crystal; space group; case; theory; remark; result; measured
trigonal HfZr3S4Se4; P3, #143; substitutional antimony on the sulfur site (next to 1 Hf and 2 Zr), 1 in every 12 substituted; r2SCAN+D3(BJ); -; "calculated largest gap near E_F 0.254 eV; calculated energy gap between occupied and unoccupied states 0.147 eV"; -
trigonal Ca3AuIn3Ge2; P31m, #157; neutral indium vacancy defect, calculated in a cell of 27 atoms; SCAN+rVV10; -; DOS near E_F (about ±0.4 eV) 0.262 states/eV per atom; -
2H-copper aluminum oxide; -; substitutional iron on the aluminum site, 1 in every 8 substituted; r2SCAN+rVV10; -; ΔE_sub 4.64 eV; -
monoclinic InGa2Al3P6; C2, #5; -; PBEsol; without LO-TO splitting; highest-frequency Γ mode without LO–TO splitting 436 cm^-1; -
orthorhombic IrIn3; Cmcm, #63; (001) facet, 8.7 Å slab; PBEsol; -; DOS near E_F (about ±0.2 eV) 0.499 states/eV per atom; -
orthorhombic Nb6Ag3Hg; Amm2, #38; -; HSE06; -; formation enthalpy 0.08 eV atom⁻¹; -
orthorhombic MnSbSe2Br; Pnma, #62; (001) facet, 12.7 Å slab; r2SCAN+rVV10; "not the ground state; doubtful: it includes the strain energy of another functional's geometry"; specific surface energy 0.34 J m-2; -
Nb2BAs; P63/mmc; -; PBEsol; -; DOS near E_F (about ±0.4 eV) 0.300 states/eV per atom; -
trigonal KTlAu2Te2; P-3m1, #164; -; PBEsol; -; DOS near E_F (about ±0.4 eV) 0.064 states/eV per atom; -
orthorhombic Cd3ZnS3Se; Amm2, #38; substitutional indium on the cadmium site (next to 2 S and 2 Se), 1 in every 12 substituted; r2SCAN; -; ΔE_sub 0.93 eV; -
tetragonal Ag2CuSnSe4; I-4, #82; substitutional gold on the copper site, 1 in every 4 substituted; r2SCAN; -; "length of lattice vector a 5.967 Å; cell parameter along the c axis 11.62 Å; average bond length at the dopant site (4 nearest neighbors) 2.560 Å; volume change per atom 1.494 %"; -
enargite (Cu3AsS4); -; substitutional nitrogen on the sulfur site (site 2 of 3), 1 in every 16 substituted; PBEsol; -; ΔE_sub 1.68 eV; -
KGdS2; R-3m; -; HSE06; -; calculated bandgap energy 2.95 eV; KGdS2 (R-3m): band gap 3.76 eV (doped, band edge in photoluminescence excitation)
iron(II) fluoride; -; (001) film, about 10 Å thick, with bromine in place of the outermost fluorine; PBEsol+DMFT; -; "largest long-lived d-shell local moment in the paramagnetic state 3.914 μ_B; largest instantaneous d-shell moment m_inst 3.928 μ_B"; -
rhombohedral KLiTlSb; R3m, #160; -; HSE06; -; formation enthalpy -0.43 eV atom⁻¹; -
orthorhombic Ni5PdAgBi; Amm2, #38; -; HSE06; doubtful: the cell isn't fully relaxed; net spin moment 0.51 μB per atom; -